DFT results

rutile GeO2 (space group #136) (at 12 GPa) was studied in DFT-LDA, where its lattice constant a equals 4.307 Å, its lattice constant c equals 2.848 Å, its density equals 6.575 g/cm³, its mean distance to the nearest neighbour equals 1.855 Å, its shortest distance from O to its first shell of neighbours equals 1.855 Å and its longest distance from O to its first shell of neighbours equals 1.857 Å. When GeO2 (P42/mnm) at ambient pressure is measured, a = 4.395, c = 2.86 Å (X-ray diffraction). When GeO2 (rutile, P42/mnm) at ambient pressure is measured, the density is 6.2777 g/cm³ (298 K, X-ray density).